Calculated properties

Co$_3$Ni$_3$Cd$_2$C$_2$ (P4mm, No. 99)
functional: MACE-MPA-0 (machine-learned potential)
remark: without LO-TO splitting
highest-frequency Γ mode without LO–TO splitting: 512 1/cm

ScBN$_2$ (P3m1, No. 156)
functional: PET-OMAD-S (machine-learned potential)
remark: without LO-TO splitting
highest-frequency Γ mode without LO–TO splitting: 1041 1/cm

Mg$_3$B$_5$C (Amm2, No. 38)
functional: PET-OMAD-S (machine-learned potential)
remark: without LO-TO splitting
highest-frequency Γ mode without LO–TO splitting: 911 1/cm

GeSiC$_2$ (P$\bar{6}$m2, No. 187)
functional: PBEsol+D3(BJ)-ATM
remark: without LO-TO splitting
highest-frequency Γ mode without LO–TO splitting: 938 1/cm

Ba2ScBiO6 (P4/mmm)
functional: MACE-MPA-0 (machine-learned potential)
remark: without LO-TO splitting
highest-frequency Γ mode without LO–TO splitting: 567 1/cm

MoTe$_2$, 2D slab, biaxial strain ε$_∥$ = +1.2%
functional: r²SCAN
remark: without LO-TO splitting
highest-frequency Γ mode without LO–TO splitting: 290 1/cm

zincblende HgS
functional: PET-MAD-S 1.6 (machine-learned potential)
remark: without LO-TO splitting
highest-frequency Γ mode without LO–TO splitting: 149 1/cm
experimental value: HgS (F-43m): highest zone-centre phonon 177 cm⁻¹ (film, optical spectra)

Hf$_2$VN$_3$ (P2/m, No. 10)
functional: MACE-MPA-0 (machine-learned potential)
remark: without LO-TO splitting
highest-frequency Γ mode without LO–TO splitting: 561 1/cm

ZnFe$_2$HfO$_6$ (R3, No. 146)
functional: PBE
remark: without LO-TO splitting
highest-frequency Γ mode without LO–TO splitting: 627 1/cm

In$_2$GaPAs$_2$ (Cm, No. 8), (001) plane strained biaxially by -2%
functional: PBEsol
remark: without LO-TO splitting
highest-frequency Γ mode without LO–TO splitting: 355 1/cm

SrTi$_2$SnO$_6$ (Fm$\bar{3}$m, No. 225)
functional: PBEsol
remark: without LO-TO splitting
highest-frequency Γ mode without LO–TO splitting: 823 1/cm

Sr$_2$ZrNbO$_6$ (P4/mmm, No. 123)
functional: PBE
remark: without LO-TO splitting
highest-frequency Γ mode without LO–TO splitting: 693 1/cm